DFT results

| Crystal | Symmetry | System | Method | Remark | Result | experiment |
|---|---|---|---|---|---|---|
| tin oxide (SnO₂) | Pbca | on the lattice of TiO2 | DFT-PBEsol | - | theoretical smallest direct gap 1.502 eV | unstrained SnO2 (rutile, P42/mnm): band gap 3.8 eV (powder, UV-vis-NIR diffuse reflectance) |
| Sr2NbZrS2O4 | I4/m | - | MACE-MPA-0 (machine-learned potential) | without LO-TO splitting | highest Γ-point phonon frequency 621 1/cm | - |